DFT results

## zinc-blende gallium phosphide, +1.6% biaxial strain in the (001) plane
PBE results
theoretical smallest direct gap: 1.303 eV
measured: unstrained GaP (sphalerite, F-43m): smallest direct gap = 2.9 eV

## zinc-blende cadmium telluride (F-43m)
B3LYP results
theoretical smallest direct gap: 1.860 eV
measured: band gap = 1.56 eV (zincblende, 300 K)

## B1 lithium chloride, at 7.5 GPa
GW (G₀W₀@PBE) results
theoretical smallest direct gap: 9.794 eV
measured: LiCl (Fm-3m) at ambient pressure: band gap = 9.4 eV